Calculated properties

## La in Im-3m
rSCAN results
volume: 38 Å³/atom
experiment: La (Fm-3m): volume = 37.03 Å³/atom (diffraction)

## In5P3As2 in Cm, -1% uniaxial strain along [001]
r²SCAN results
volume: 27 Å³/atom

## CdNaSb in Pnma, under biaxial strain of +1.6% in the (001) plane, other dimensions fixed
MACE-MPA-0 (machine-learned potential) results
energy relative to the unstrained cell: 3.056 meV/atom
mean in-plane stress, positive in tension: 1.081 GPa

## NiK2O2 in I4/mmm, (001) plane strained biaxially by -3.6%
GGA-PBEsol results
remark: without LO-TO splitting
highest zone-center phonon: 825 cm-1

## AlLa3 in Pm-3m, at the lattice parameters of La3In
r²SCAN results
mean distance to the nearest neighbour: 3.589 Å
mean distance from the Al site to its 12 nearest neighbours: 3.589 Å

## Nb2YLaO8 in C2
HSE06@PBE results
calculated band gap: 5.7 eV

## CoCuAl2 in P4/mmm
GGA-PBEsol results
elastic Debye temperature: 499.1 K

## rock-salt KBr
GGA-PBE results
bulk modulus: 13 GPa
experiment: bulk modulus = 15.4 GPa (298 K, compressibility)

## Co2Fe3Ti in Cmmm
PET-OMat-S (machine-learned potential) results
remark: without LO-TO splitting
highest zone-center phonon: 288 cm-1

## SbI3 in P63, -3.6% strain along [11-20], no Poisson relaxation
HSE06@PBE results
calculated smallest direct gap: 2.327 eV
experiment: unstrained SbI3 (R-3): band gap = 2.3 eV

## LiNaS2 in P3m1
GGA-PBEsol results
volume: 19 Å³/atom

## Sn2InAg9 in P2
SCAN results
density of states within about 0.4 eV of the Fermi level: 0.273 states/eV per atom

## B1 InN, -0.8% axial strain in the [001] direction
GGA-PBE results
volume: 13 Å³/atom
experiment: unstrained InN (P63mc): volume = 15.39 Å³/atom (diffraction)

## Sn2Ge2SSe3 in Pm
revPBE results
remark: doubtful: it includes the strain energy of another functional's geometry
formation energy: -0.3 eV/atom

## VZr2HfTe8 in P3m1
rev-vdW-DF2 results
density of states within about 0.4 eV of the Fermi level: 0.477 states/eV per atom
spin polarisation near the Fermi level: 35.63 %
largest spin moment on one atom: 1.458 μB

## TiPbO3 in Pm-3m, at the lattice parameters of PbHfO3
GGA-PBEsol results
mean distance to the nearest neighbour: 2.224 Å
mean distance from the Ti site to its 6 nearest neighbours: 2.054 Å